Simulation summary

Within r2SCAN, rhombohedral BaPdBi2O6 [R3] is found to have a static ε_r of 19. Within PBEsol, Rb2K2SeS [Pmn21] (+1% biaxial strain in the (010) plane) is found to have a static ε_r of 9. Within r2SCAN, cubic Ba2ZrSnO6 [Fm-3m] (at a pressure of 1.5 GPa) is found to have a static ε_r of 23. Within r2SCAN, tetragonal BaO2 (uniaxial [001] strain of -0.75%) is found to have a static ε_r of 14. Experiment gives unstrained BaO2 (I4/mmm) a static permittivity of 10.7 (298 K, at 2 MHz). Within PBEsol, NaLi2N9 [C2/m] is found to have a static ε_r of 9. monoclinic K2AuCuSe2 [C2/m] was studied in r2SCAN+D3(BJ)-ATM, where its static ε_r equals 8. rhombohedral LiMgN3O6 [R3m] was studied in r2SCAN, where its static ε_r equals 5. Within r2SCAN, FrKF2 [R-3m] (-3.6% biaxial strain in the (0001) plane, other dimensions held) is found to have a static ε_r of 7. Within PBEsol, rhombohedral NaSbS2 [R3m] (remark: doubtful) is found to have a static ε_r of 58. tetragonal AgGaGeSe4 [I-4] was studied in r2SCAN, where its static ε_r equals 10. cubic IrPTe [P2_13] was studied in PBEsol, where its static ε_r equals 24. Fr2AgSbBr2Cl4 [I4/mmm] was studied in r2SCAN, where its static ε_r equals 13. rhombohedral Ca2AgO6I [R3] (uniaxial [1-100] strain of +4.5%) was studied in r2SCAN (remark: doubtful: this method may have relaxed the cell to another structure than the given one), where its static ε_r equals 13. rhombohedral RbLi2PBr6 [R-3] was studied in r2SCAN, where its static ε_r equals 15. Within r2SCAN+D3(BJ)-ATM, cubic Ba2SrWO6 [Fm-3m] is found to have a static ε_r of 80. Within PBEsol, ilmenite-type MgGeO3 [R-3] (uniaxial [0001] strain of -1%) is found to have a static ε_r of 11. Experimentally, unstrained MgGeO3 (Pbca) has a static permittivity of 6.8 (polycrystal, microwave dielectric measurement). orthorhombic ordered Cs2AgP0.5As0.5 [Amm2] was studied in r2SCAN (remark: doubtful), where its static ε_r equals 12. BaRhO6I [P312] (+4.5% shear strain between [11-20] and [0001]) was studied in PBEsol, where its static ε_r equals 12. orthorhombic SrSnO3 [Cmcm] was studied in PBEsol, where its static ε_r equals 13. In the lab, SrSnO3 (Pnma) shows a static permittivity of 12 (ceramic). Within PBEsol, cubic BaSrAlTaO6 [F-43m] is found to have a static ε_r of 24. Within PBEsol, tetragonal Fr2AsCl5 [I4mm] (-0.75% equibiaxial strain in (001)) is found to have a static ε_r of 7. CsLiMgS2 [C2/m] was studied in PBEsol, where its static ε_r equals 8. Within r2SCAN+D3(BJ)-ATM, Cs2BaMg2S4 [C2/m] is found to have a static ε_r of 8. Within PBEsol, trigonal CsYS2O8 [P-3m1] (keeping the CsScS2O8 lattice) is found to have a static ε_r of 6. orthorhombic Sn2CN4 [Aea2] (uniaxial [001] strain of +1.2%) was studied in PBEsol, where its static ε_r equals 11. Within r2SCAN, rhombohedral Ag2PbCdCl6 [R3] is found to have a static ε_r of 12. Within PBEsol, monoclinic K2AcLuSe4 [P2/m] is found to have a static ε_r of 14. rhombohedral Na2GeTeO6 [R-3] was studied in PBEsol (remark: doubtful), where its static ε_r equals 21. rhombohedral Pb3CdSTe3 [R3m] was studied in PBEsol (remark: doubtful), where its static ε_r equals 114. β-AgAlO2 (under uniaxial strain of +4.5% in the [001] direction, other dimensions fixed) was studied in PBEsol (remark: doubtful), where its static ε_r equals 12. Within PBEsol, rhombohedral ZnAlPS [R3m] is found to have a static ε_r of 10. monoclinic ordered Cs0.4Li0.6I [C2/m] was studied in PBEsol, where its static ε_r equals 9.